MnRhSi (Pnma)
functional: PBE
magnetic moment per atom: 1.16 μB per atom

LiNbO3-type MgTiO3 (R3c)
functional: r²SCAN
cell volume per atom: 10.2 Å³ per atom
lab value: MgTiO3 (R-3): volume = 10.26 Å³/atom (diffraction)

Bi2Pd (I4/mmm), -1.2% biaxial strain in the (001) plane
functional: PBE+D3(BJ)
DOS within ~0.2 eV of EF: 0.398 states/eV per atom
mean Fermi speed: 9.131 10⁵ m/s
total energy per atom referenced to zero strain: 2.199 meV atom⁻¹
average in-plane stress (tensile positive): -1.133 GPa

TiAl3 (Pmm2)
functional: MACE-MPA-0 (machine-learned potential)
E_f: -0.24 eV per atom
lab value: TiAl3 (γ, I4/mmm): formation enthalpy = -142.3 kJ/mol, or -0.3687 eV/atom